{"formula": "(0 1 0)-oriented Cs4PdNiSb4 surface", "sg": "C2/m, #12", "case": "11.3 Å thick", "xc": "PBEsol", "remark": "doubtful: the cells may differ in a second way, such as a distortion that only some of them made, so their differences needn't come from the stated change", "work function [eV]": 2.78}
{"formula": "Sn2GeSi", "sg": "C2/m", "case": "(110) surface, 6.1 Å film, hydrogen-capped", "xc": "PBE", "surface energy relative to the bulk and H2 molecules [J/m²]": 0.448}
{"formula": "(0 1 0)-oriented ScMnNi2P2 surface", "sg": "Pmc21, #26", "case": "13.7 Å thick", "xc": "PBE", "net moment [μB per atom]": 0.51}
{"formula": "CrTiN2", "sg": "R-3m", "case": "Ta substituting for Ti, 1 in 7", "xc": "PBEsol", "substitution energy [eV]": 1.51}
{"formula": "(11-20)-oriented Mg5S4Te surface", "sg": "R-3m, #166", "case": "7.5 Å thick", "xc": "PBEsol", "ionization potential [eV]": 4.68}
{"formula": "LuVS6", "sg": "Pm, #6", "case": "2D slab, number of layers: 2", "xc": "vdW-DF-C09", "cleavage energy [J/m²]": 0.52}
{"formula": "Co8GeSi7", "sg": "R3", "case": "Ru substituting for Co (site 3 of 4), 12.5% Ru", "xc": "PBEsol", "remark": "doubtful: the moment doesn't fit the electron count, so bands are partly filled on this k-mesh", "net spin moment of the cell [μB]": 0.697, "largest spin moment on one atom [μB]": 0.154}
{"formula": "Al7InGa2P10", "sg": "Pm, #6", "xc": "GFN1-xTB (tight binding)", "energy of mixing from In4GaP5 and Al4GaP5 in the R3m structure [meV/atom]": -62.46}
{"formula": "rock-salt MgO", "case": "Bi incorporated on the Mg sublattice (BiMg), Bi doping level: 12.5%", "xc": "LDA", "remark": "doubtful", "net spin moment of the cell [μB]": 0.000, "largest spin moment on one atom [μB]": 0.000}
{"formula": "SnGe3Si2N8", "sg": "C2, #5", "case": "neutral Sn self-interstitial (Sn_i), 28-atom supercell, referenced to the pure elements", "xc": "PBE", "remark": "doubtful: it includes the strain energy of another functional's geometry", "defect formation energy [eV]": 8.11}
{"formula": "(0 1 0)-oriented Ga2AlAs3 surface", "sg": "Imm2, #44", "case": "12.1 Å thick", "xc": "PET-OMAD-S (machine-learned potential)", "surface energy [J/m²]": 0.63}
{"formula": "GaSe", "sg": "P63/mmc", "case": "(10-10) surface, 6.5 Å film", "xc": "PBE", "density of states within about 0.2 eV of the Fermi level [states/eV per atom]": 0.362}
{"formula": "Ni2SSe", "sg": "P4mm", "xc": "rev-vdW-DF2", "volume [Å³ per atom]": 17.0}
{"formula": "BiScAl2O6", "sg": "R3, #146", "case": "neutral Li interstitial (Li_i), 40-atom host supercell", "xc": "PBE", "remark": "doubtful: the moment doesn't fit the electron count, so bands are partly filled on this k-mesh", "net spin moment of the cell [μB]": 0.596, "largest spin moment on one atom [μB]": 0.079}
{"formula": "chalcopyrite LiInTe2", "case": "neutral Li self-interstitial (Li_i), 32-atom supercell, referenced to the pure elements", "xc": "PET-OMat-S+D3(BJ) (machine-learned potential)", "defect formation energy [eV]": -0.94}
{"formula": "Ta2W2Se7Te", "sg": "P3m1, #156", "case": "I incorporated on the Se sublattice (ISe) (site 5 of 7), site fraction 1/21", "xc": "optB88-vdW", "density of states within about 0.4 eV of the Fermi level [states/eV per atom]": 0.418}
{"formula": "Sn2Ge3CSi4", "sg": "Cm, #8", "xc": "MACE-MPA-0 (machine-learned potential)", "remark": "doubtful: the cell and its end members may not have kept one structure", "energy of mixing from SnGe2Si2 and SnC2Si2 in the Cm structure [meV/atom]": 105.8}
{"formula": "TaNbCN", "sg": "Imm2, #44", "xc": "PBEsol", "remark": "doubtful: it includes the strain energy of another functional's geometry", "energy of formation [eV per atom]": -0.95}
{"formula": "ZrTe2", "sg": "P-3m1", "case": "sheet, 3 layers", "xc": "r2SCAN+D3(BJ)+SOC", "work function [eV]": 4.94}
{"formula": "InGa4N5", "sg": "I-4, #82", "case": "neutral He interstitial (He_i), 30-atom supercell, referenced to the pure elements", "xc": "PBEsol", "defect formation energy [eV]": 2.05}
{"formula": "(11-20)-oriented ZnSiAsSb surface", "sg": "R3m, #160", "case": "6.1 Å thick", "xc": "PBE", "density of states within about 0.2 eV of the Fermi level [states/eV per atom]": 0.480}
{"formula": "Ga3AsSb2", "sg": "P3m1, #156", "case": "neutral vacant As site (VAs), 24-atom host supercell", "xc": "PBE", "mean outward shift of the defect site's first shell of neighbours [Å]": -0.195, "largest shift of a host atom [Å]": 0.936}
{"formula": "(1 1 0)-oriented rock-salt SrTe surface", "sg": "Fm-3m, #225", "case": "7.0 Å thick", "xc": "PBEsol", "electron affinity [eV]": 2.83, "experiment": "SrTe (Fm-3m): electron affinity = 2.4 eV (temperature dependence of conductivity and thermionic emission)"}
{"formula": "TiVO3", "sg": "R3c, #161", "xc": "WC", "remark": "not the ground state", "largest spin moment on one atom [μB]": 1.804}